{"formula": "Cd2SiO4", "sg": "Fddd", "lab value": "bulk modulus 119.5 GPa (by diffraction, on a single crystal)", "xc": "r2SCAN", "shear modulus [GPa]": 45.5, "Young's modulus of elasticity [GPa]": 122, "Poisson ratio (ν)": 0.34, "density ρ [g cm⁻³]": 6.01, "B [GPa]": 123, "elastic anisotropy (universal index)": 0.89}
{"formula": "BaSi2As2", "sg": "P42mc, No. 105", "xc": "r²SCAN+rVV10", "number of 5p electrons per barium atom in filled states": 6.0, "Ba 5p-band center vs. VBM (occupied states) [eV]": -13.84, "number of 3p electrons per silicon atom in filled states": 2.6, "number of 4s electrons per arsenic atom in filled states": 1.7, "As 4s-band center vs. VBM (occupied states) [eV]": -10.73, "number of 4p electrons per arsenic atom in filled states": 4.1}
{"formula": "C10H16N6S", "sg": "P-1, No. 2", "xc": "r²SCAN+rVV10", "electric field gradient (EFG) Vzz at sulfur nuclei [×10²¹ V/m²]": 22.8, "η of the EFG at S": 0.56, "unsigned quadrupole coupling constant (QCC) of S [MHz]": 38.2, "position of the highest-frequency peak in the sulfur NQR spectrum [MHz]": 20.1}
{"formula": "Hf2NiS4", "sg": "Fd-3m, No. 227", "xc": "r2SCAN", "position of the reflectivity dip [nm]": 500, "reflectance at the dip [%]": 23}
{"formula": "Bi2Ir2O7 (bismuth iridate)", "sg": "Fd-3m, No. 227", "xc": "r2SCAN", "total magnetic moment per atom [μB per atom]": 0.00}
{"formula": "La2TiRh4P3", "sg": "P-4m2", "xc": "r2SCAN", "elastic constant C11 [GPa]": 221, "elastic constant C12 [GPa]": 117, "elastic constant C13 [GPa]": 133, "elastic constant C33 [GPa]": 202, "elastic constant C44 [GPa]": 67.8, "elastic constant C66 [GPa]": 86.1}
{"formula": "Cu2LuGdO2S2", "sg": "P4mm, No. 99", "xc": "r2SCAN", "formation enthalpy [eV per atom]": -2.19}
{"formula": "In3HgBa", "sg": "I4mm, No. 107", "xc": "r2SCAN", "electric field gradient (EFG) Vzz at barium nuclei [×10²¹ V/m²]": 4.01, "η of the EFG at Ba": 0.00, "unsigned quadrupole coupling constant (QCC) of Ba [MHz]": 22.9, "position of the highest-frequency peak in the barium NQR spectrum [MHz]": 11.4}
{"formula": "LiB13C2", "sg": "Imma", "xc": "r2SCAN", "r²SCAN energy gap without spin-orbit interaction [eV]": 2.80}
{"formula": "HfMg15", "sg": "P-6m2, No. 187", "xc": "r2SCAN", "mean Bader basin volume V_Bader of Mg [Å3]": 18.0, "mean Bader basin volume V_Bader of Hf [Å3]": 88.7}
{"formula": "Ir4TbB4", "sg": "P42/n, No. 86", "xc": "r2SCAN", "mean Bader basin volume V_Bader of Tb [Å3]": 16.0, "mean Bader basin volume V_Bader of Ir [Å3]": 17.5, "mean Bader basin volume V_Bader of B [Å3]": 7.1}
{"formula": "Ru3NbSc2", "sg": "Cmmm, No. 65", "xc": "r2SCAN", "mean Bader basin volume V_Bader of Sc [Å3]": 9.8, "mean Bader basin volume V_Bader of Nb [Å3]": 13.3, "mean Bader basin volume V_Bader of Ru [Å3]": 21.2}
{"formula": "Pd2AsTe", "sg": "P-6m2, No. 187", "xc": "r2SCAN", "DOS at EF [per eV per atom]": 0.51}
{"formula": "C8H10Br2N6Zn", "sg": "P-1, No. 2", "xc": "HSE06", "calculated smallest direct gap [eV]": 3.82, "calculated band gap in the presence of spin-orbit coupling [eV]": 3.80}
{"formula": "TaTiSb", "sg": "I4/mmm, No. 139", "xc": "r2SCAN", "shortest Ti–Sb bond length [Å]": 2.80, "shortest Ta–Ta distance [Å]": 2.86}
{"formula": "ZnY6Te3Se2", "sg": "C2/m, No. 12", "xc": "r²SCAN+rVV10", "elastic constant C11 [GPa]": 119, "elastic constant C12 [GPa]": 33.8, "elastic constant C13 [GPa]": 49.9, "elastic constant C22 [GPa]": 118, "elastic constant C23 [GPa]": 49.2, "elastic constant C33 [GPa]": 106}